Calculated properties

Cs2Hg3Sn2 (space group P-43m, cubic)
functional: r²SCAN
volume: 42.2 Å³ per atom

zinc blende PdC
functional: r²SCAN+rVV10
energy of formation: 1.23 eV per atom

Mg2NbN3 (space group I4/m, tetragonal)
functional: r²SCAN
density: 3.22 g/cm³
energy above competing phases: 169 meV/atom
cohesive energy: 5.11 eV/atom

NbCoB (space group Pmma, orthorhombic)
functional: r²SCAN
volume: 11.1 Å³ per atom

BeScON (space group P3m1, trigonal)
functional: HSE
computed least direct gap: 4.84 eV

YAu3P2 (space group P-3m1, trigonal)
functional: r²SCAN+rVV10
volume: 19.5 Å³ per atom

CaFeN2 (space group P21/c, monoclinic)
functional: r²SCAN
largest atomic moment: 1.56 μB
magnetisation: 0.00 T
size of the spin polarisation at Fermi level: 0.00 %
lead of parallel spins over the best other order: -143.1 meV per magnetic atom

Zr2BiS (space group R-3m, rhombohedral)
functional: r²SCAN
volume: 21.8 Å³ per atom

Cs4LiInSn3 (space group Cc), start: r²SCAN
functional: GW (G₀W₀@r²SCAN)
computed band gap: 1.54 eV

MAB phase Mn2AlB2
functional: r²SCAN
shear modulus: 140 GPa
Young's modulus: 313 GPa
measured: shear modulus 102 GPa (with 9 to 12 vol% of impurity phases, at 300 K, by resonant ultrasound spectroscopy, on a polycrystal), Young's modulus 243 GPa (with 9 to 12 vol% of impurity phases, at 300 K, by resonant ultrasound spectroscopy, on a polycrystal)

RhTe3 (space group Pnnm, orthorhombic)
functional: r²SCAN
density: 7.68 g/cm³
energy above competing phases: -1 meV/atom
cohesive energy: 3.42 eV/atom
states at Fermi level: 0.06 per eV per atom

Cu3VO5 (space group P-1)
functional: r²SCAN+U
largest atomic moment: 0.71 μB
magnetisation: 0.00 T
lead of parallel spins over the best other order: -41 meV per magnetic atom

Nb2SeS2 (space group P6322, hexagonal)
functional: r²SCAN+rVV10
largest atomic moment: 1.09 μB
magnetisation: 0.00 T
lead of parallel spins over the best other order: -19 meV per magnetic atom

KNiO2 (space group C2/m, monoclinic)
functional: r²SCAN
energy of formation: -1.34 eV per atom

BiScSnO5 (space group Cmc21, orthorhombic)
functional: r²SCAN+rVV10
net moment: 0.00 μB per atom

HfNbFe3Ru (space group R3m)
functional: GGA-PBEsol
bulk modulus: 208 GPa

zircon-type HfSiO4
functional: PBE0
computed band gap: 8.01 eV
measured: HfSiO4 (amorphous): band gap 6.0 eV

LaAgRuO4 (space group Pmc21, orthorhombic), no spin
functional: r²SCAN
density: 7.17 g/cm³
cohesive energy: 5.34 eV/atom
states at Fermi level: 0.526 per eV per atom

V2NiCuSi2 (space group Pmc21)
functional: r²SCAN
shear modulus: 84 GPa
Young's modulus: 213 GPa

Fe7Co3Al10 (space group P4/mmm, tetragonal), (110) surface
functional: r²SCAN
surface energy: 2.19 J/m²

CaMgZr2N4 (space group R-3m, rhombohedral), (01-18) surface
functional: r²SCAN
surface energy: 1.14 J/m²

ordered FeSn0.5Ge0.5 (space group P-3m1, trigonal)
functional: r²SCAN
remark: the magnetic order is undecided
largest atomic moment: 2.67 μB
magnetisation: 0.50 T
size of the spin polarisation at Fermi level: 11 %
lead of parallel spins over the best other order: -2 meV per magnetic atom

Cr3Te4 (space group C2/m, monoclinic)
functional: r²SCAN
bulk modulus: 53 GPa
measured: bulk modulus 43 GPa (powder, synchrotron XRD in diamond anvil cell to 30 GPa)

Zr2FeRh (space group Fm-3m, cubic)
functional: r²SCAN
volume: 17.2 Å³ per atom